[revPBE] δ-WN (P-6m2): calculated band gap = 0.00 eV
[SevenNet-l3i5 (machine-learned potential)] TaSiC₂ (P3m1, #156), -2.4% axial strain in the [0001] direction: average volume per atom = 12.2 Å³ per atom
[SevenNet-l3i5 (machine-learned potential)] In₂TeS (Fmmm, #69): average volume per atom = 30.7 Å³ per atom
[DFT (LDA)] cubic GeTe (Fm-3m, #225): average volume per atom = 25.5 Å³ per atom [expt.: volume = 27.27 Å³/atom (diffraction)]